Computed values

rhombohedral bismuth(III) telluride, [0001] axis strained uniaxially by +2.4%
functional: HSE06+D3
theoretical minimum direct band gap: 0.993 eV
directionally averaged hole effective mass (harmonic mean): 0.263 m0
E_strained − E_unstrained: 1.422 meV per atom
axial stress under uniaxial loading (tensile positive): 0.488 GPa
measured: unstrained Bi2Te3 (R-3m): smallest direct gap = 0.18 eV, hole mass = 0.21 m_e (300 K)

SbGaS₃ (No. 160)
functional: HSE06+D3
theoretical minimum direct band gap: 1.361 eV
directionally averaged hole effective mass (harmonic mean): 0.698 m0

C₁₂H₁₂S₄ (No. 14), at a pressure of 1 GPa
functional: HSE06+D3(BJ)
theoretical minimum direct band gap: 2.270 eV

SiGe (No. 164)
functional: GW (G0W0@r2SCAN)
theoretical minimum direct band gap: 1.452 eV

SnTeS₄ (No. 2), (100) biaxial strain, ε = -1%
functional: GW (G0W0@r2SCAN)
theoretical minimum direct band gap: 1.469 eV

HgZnSe2 (Cm), +1.5% uniaxial strain along [11-20], other dimensions held
functional: DFT-LDA
remark: doubtful: the gap is so narrow that the bands may be crossed or inverted
theoretical minimum direct band gap: 0.046 eV

NaLiV₂Se₃S (No. 12), (001) biaxial strain, ε = -1.5%
functional: HSE06 hybrid DFT
theoretical minimum direct band gap: 0.794 eV
directionally averaged hole effective mass (harmonic mean): 1.116 m0
E_strained − E_unstrained: 3.991 meV per atom
average in-plane normal stress (+ tensile, − compressive): -2.588 GPa

LaSH (P-6m2), at 3 GPa
functional: GW (G0W0@HSE06)
theoretical minimum direct band gap: 3.903 eV

MgZn₃S₄ (No. 215)
functional: GW (G0W0@HSE06)
theoretical minimum direct band gap: 4.113 eV
measured: Zn0.75Mg0.25S (alloy, P63mc): band gap = 3.95 eV (film, 300 K, optical transmission)

NaAg3ZrSe2S2 (Cmm2)
functional: r2SCAN0+SOC
theoretical minimum direct band gap: 3.568 eV
median of the energy distribution of optical transitions: 7.219 eV

selenium (Se) (No. 15), +1% (001) biaxial strain, out-of-plane dimension fixed
functional: rev-vdW-DF2
theoretical minimum direct band gap: 0.731 eV
measured: unstrained Se (P3221): smallest direct gap = 1.95 eV (at an unstated temperature)

InGaS₃ (No. 36), (010) biaxial strain, ε = +1.2%
functional: HSE06+D3(BJ)
theoretical minimum direct band gap: 2.736 eV
measured: unstrained InGaS3 (P61): band gap = 2.73 eV (imaging spectroscopic ellipsometry)

Ag2SrCaMg2Si2N6 (C2)
functional: DD-r2SCANH
theoretical minimum direct band gap: 3.041 eV

trifluorophosphine (PF₃) (No. 173)
functional: rev-vdW-DF2
theoretical minimum direct band gap: 5.869 eV

C₄Cl₄S₃ (No. 2)
functional: rev-vdW-DF2
theoretical minimum direct band gap: 1.978 eV

alpha-ruthenocene (C₁₀H₁₀Ru)
functional: optB88-vdW
theoretical minimum direct band gap: 3.456 eV

GaScB₂N₄ (No. 119)
functional: vdW-DF3-opt1
theoretical minimum direct band gap: 0.618 eV

xenon (Xe) (No. 229), +2.4% shear deformation between [001] and [110]
functional: MGGAC
theoretical minimum direct band gap: 8.132 eV
measured: unstrained Xe (Fm-3m): band gap = 9.28 eV (experimental value quoted from Haensel et al.)

cubic potassium hexachlorostannate(IV), (001) biaxial strain, ε = +2%
functional: WC
theoretical minimum direct band gap: 2.373 eV

CsNbI₅Cl (No. 1)
functional: HSE06 hybrid DFT
theoretical minimum direct band gap: 1.326 eV

Au₂GeSe₃ (No. 36)
functional: M06-SX
theoretical minimum direct band gap: 2.146 eV

Pb2Zn2SeTe3 (P3m1)
functional: rev-vdW-DF2
theoretical minimum direct band gap: 0.427 eV

ruthenium disulphide (RuS₂) (No. 58)
functional: TPSS
theoretical minimum direct band gap: 1.575 eV
measured: RuS2 (Pa-3): smallest direct gap = 1.85 eV

C₂H₈FN₄O₄P (No. 9), [001] axis strained uniaxially by -0.5%
functional: r2SCAN+rVV10
theoretical minimum direct band gap: 5.557 eV